Calculated properties

When Al₂MgSe₄ (I4̄2m) is calculated with DFT (LDA), the atomic volume is 24 Å³ per atom.

Measurements on Bi2MoO6 (Pca21) find a volume of 13.62 Å³/atom (diffraction). We ran DFT-r2SCAN on Bi2MoO6 (I-42m) and found that its atomic volume is 16 Å³ per atom.